Calculated properties

| Compound | Space group | Case | experiment | Method | Remark | Result |
|---|---|---|---|---|---|---|
| Na<sub>4</sub>TlI<sub>5</sub> | #71 | Pb dopant on a Na site (site 1 of 2), 1 out of 12 | - | r2SCAN+rVV10 | - | total spin magnetic moment of the cell 1 μB; maximum local spin moment 0.415 μB |
| SrTaNO<sub>2</sub> | #108 | - | SrTaNO2 (alloy, I4/mcm): static permittivity = 80 (film, capacitance) | GGA-PBEsol | doubtful | static dielectric constant 45.2 |